Simulation summary

Within r2SCAN+rVV10, BiCdSbO6 [P312] is found to have a net spin moment of 0.0 μB/atom.

Within r2SCAN meta-GGA, Mg2ScLi [#225] is found to have a D_calc of 1.89 g/cm^3, an energy relative to competing phases of 106 meV per atom, a cohesive energy of the solid of 2.20 eV atom⁻¹ and a DOS at the Fermi level of 0.72 per eV per atom.

Within DFT (PBE), NbSnS2 [#194] is found to have a net spin moment of 0.0 μB/atom.

Within our DFT code (PBEsol), Si: the Si(001) surface with 6 O added, structure f358d9 is found to have an E − E_start of 0.53 eV.

BaCl2·H2O [#62] was studied in r2SCAN meta-GGA, where its ΔHf equals -2.0 eV atom⁻¹. Measurements on BaCl2·H2O (Pnma) find a formation enthalpy of -278.4 kcal/mol for BaCl2(H2O) (298 K).

Within r2SCAN meta-GGA, Ni2LuErI [#186] is found to have a surface energy weighted by Wulff facet area fractions of 0.70 J m⁻², a surface area fraction of the dominant form on the equilibrium crystal shape of 53 %, a flatness of the equilibrium crystal shape of 2.64, an elongation of the equilibrium morphology of 1, a Wulff crystal sphericity of 0.80 and a formation energy ΔEf for a 5 nm crystallite of -0.560 eV atom⁻¹.

Within r2SCAN meta-GGA, BaHF [#62] is found to have a D_calc of 4.64 g/cm^3, an energy relative to competing phases of 1 meV per atom and a cohesive energy of the solid of 4.15 eV atom⁻¹.

Within r2SCAN meta-GGA, UAs2 [#129] is found to have a net spin moment of 0.0 μB/atom.

Within HSE06 hybrid DFT, MoK4O5 [#2] is found to have a calculated smallest direct band-gap energy Eg,dir of 4.35 eV.

Within r2SCAN+rVV10, Pt4LaK [#166] is found to have a D_calc of 13.51 g/cm^3, an energy relative to competing phases of 17 meV per atom, a cohesive energy of the solid of 5.72 eV atom⁻¹ and a DOS at the Fermi level of 0.53 per eV per atom.

Within r2SCAN meta-GGA, MoVAlO7 [#2] is found to have a net spin moment of 0.0 μB/atom.

Within DFT (PBEsol), the TiN/AlN/GaN heterostructure at a strain of +0% with a nine-monolayer AlN barrier and In in channel plane 4 (remark: planes in order from the GaN) is found to have a 2DEG density of 19.9 10¹²/cm², a barrier height (mean) of 1.80 eV, a buckling height of the least buckled nitride plane of 0.56 Å, a depth of the electron gas of 7.64 Å and an energy splitting between quantized subbands of 0.999 eV.

IrBO3 [R-3c] was studied in r2SCAN meta-GGA, where its net spin moment equals 0.0 μB/atom.

Within r2SCAN meta-GGA, BeFe2Si [#225] (nonmagnetic calculation) is found to have a volume of 10 Å3/atom.

Au2Os3Hf4Na [#123] was studied in r2SCAN meta-GGA, where its D_calc equals 15.38 g/cm^3, its energy relative to competing phases equals 48 meV per atom, its cohesive energy of the solid equals 6.38 eV atom⁻¹ and its DOS at the Fermi level equals 0.32 per eV per atom.

10^15.4 cm⁻³ Mg-doped InP from growth at 600 °C and anion share 0.7 was studied in HSE (33% exact exchange) defect and phase energies in mass action, where its supersaturation (μ − μ_sat) equals -0.632 eV.

a 3 × 10¹⁶ cm⁻³ doped, 1.06 µm thick GaP layer was studied in VASP (mBJ) (remark: an upper limit), where its log10 tunnel current at BV equals -20 A/cm².

Within r2SCAN+rVV10, AlB2-type ZrB2(11-20) is found to have a workfunction of 4.1 eV. When ZrB2 (P6/mmm) is measured, the work function is 3.74 eV (298 K).

Within r2SCAN+rVV10, Ba2CsBr5 [#14] is found to have a ΔHf of -2.4 eV atom⁻¹.

Bi4Sm2O9 [#3] was studied in r2SCAN meta-GGA, where its ΔHf equals -2.1 eV atom⁻¹.

Within r2SCAN meta-GGA, rutile TiO2 [#136] is found to have a volume of 10 Å3/atom. In the lab, it shows a volume of 10.41 Å³/atom (diffraction).

Co2EuAs2 [#139] was studied in r2SCAN meta-GGA, where its D_calc equals 8.29 g/cm^3, its energy relative to competing phases equals -36 meV per atom, its cohesive energy of the solid equals 4.13 eV atom⁻¹ and its DOS at the Fermi level equals 0.52 per eV per atom.

0.7 µm of Ga2AsP, doped to 5e15 cm⁻³ was studied in VASP (mBJ) (remark: an upper limit), where its log10 tunnel current at BV equals -20 A/cm².

Zr-doped Cu (0.105% Zr, grain size d = 120 nm, Σ5(310) GBs) was studied in our DFT code (PBE) with saddles, where its GB self-diffusion activation energy (solute-covered boundary) equals 1.35 eV, its grain-interior solute concentration equals 0.009 at%, its E_seg equals -1.63 eV and its log₁₀ of the lifetime τ in hours equals 6.38.

GaGdLa2O6 [#36] was studied in r2SCAN meta-GGA, where its ΔHf equals -3.3 eV atom⁻¹.

Within our DFT code (PBE), Ti Σ7(21-30) GB + 2Ca is found to have a boundary energy σGB of -0.498 J m⁻² and a GB segregation energy of -1.27 eV per solute.

Within band alignment in G0W0 (on r2SCAN's bands), GaSbO4(011) [#14] is found to have a G0W0 ionization potential of 9.47 eV and a depth of the G0W0 conduction band minimum below the vacuum level at the most stable surface of 5.76 eV.

Within VASP (PBE, half hole), the Cl–Si(O)–O–Si–CH3 surface dimer (ε = +1%) is found to have a Si 2p binding energy shift of the right atom of 1.10 eV.

Within r2SCAN meta-GGA, AgCu4La [#216] is found to have a net spin moment of 0.0 μB/atom.

Within GW (G₀W₀@r2SCAN), Rb2BeGeO4 [I-4] is found to have a calculated electronic band gap of 7.1 eV.

Ta2CS [P63/mmc] was studied in r2SCAN+rVV10, where its net spin moment equals 0.0 μB/atom.

Cu: the Cu(100) surface with 2 Cu and 1 Si added, structure 876147 was studied in our DFT code (PBEsol), where its E − E_start equals -0.74 eV.